When rhombohedral BaTiO$_{3}$ (biaxial ε$_{∥}$ = +4.5%, (0001) plane) is calculated with PBEsol, the a is 5.912 angstrom, the lattice parameter c is 6.883 angstrom, the D$_{calc}$ is 5.575 g/cm^3, the average nearest-neighbor distance is 2.048 angstrom, the shortest O–neighbor distance in the first coordination shell is 1.864 angstrom and the longest O–neighbour distance in the first coordination sphere is 1.864 angstrom. Experimentally, unstrained BaTiO3 (R3m) has a = 5.655, c = 6.953 Å (diffraction). Experimentally, unstrained BaTiO3 (phase not stated) has a density of 6.02 g/cm³ (with 0.45 wt% Fe2O3). When an isolated sheet of GeSSe (+1.6% in-plane biaxial strain) is calculated with PBE, the theoretical direct band gap is 0.725 eV. We ran PET-OMat-S (machine-learned potential) on Sc$_{3}$In$_{2}$Al$_{3}$N$_{8}$ (C2/m, monoclinic) (under +2.25% shear between [100] and [010]) and found that its ΔE vs. the undeformed cell is 2.664 meV atom⁻¹ and its shear component of the stress tensor is 3.517 GPa. We ran PBEsol+D3(BJ) on rock-salt AgCl (biaxial ε$_{∥}$ = +0.5%, (001) plane) and found that its atomic volume is 19.8 Å³/atom. In the lab, unstrained AgCl (Fm-3m) shows a volume of 21.33 Å³/atom (diffraction).